Computed values

When the (10-12) surface plane of La2GdO3 (P-3m1) is calculated with r2SCAN, the electron work function is 2.3 eV.

When rhombohedral BaTiO3 is calculated with r2SCAN, the atomic volume is 13 Å^3/atom. Experiment gives it a volume of 12.83 Å³/atom (diffraction).

When Li3Mg5GeSb3 (R3m) is calculated with r2SCAN, the E_f is -0.6 eV/atom.

We ran r2SCAN+rVV10 on Ba4SbAsO (I4mm) and found that its atomic volume is 34 Å^3/atom.

When BaSr5O6 (C2/m) is calculated with diffusion Monte Carlo on cohesion (with LDA's fixed nodes, against r2SCAN), the DMC correction to E_coh is -0.07 eV/atom.

When Ti6ZnSn (P-6m2) is calculated with r2SCAN, the compression modulus is 109 GPa.

We ran r2SCAN on the (105) surface plane of Fe5AlSi4 (P4/mmm) (nonmagnetic calculation) and found that its electron work function is 4.9 eV.

We ran HSE06 on CaMgO2 (Pmmn) and found that its HSE06 bulk modulus is 134.1 GPa, its G_HSE06 is 90 GPa and its HSE06 Young's modulus is 221 GPa.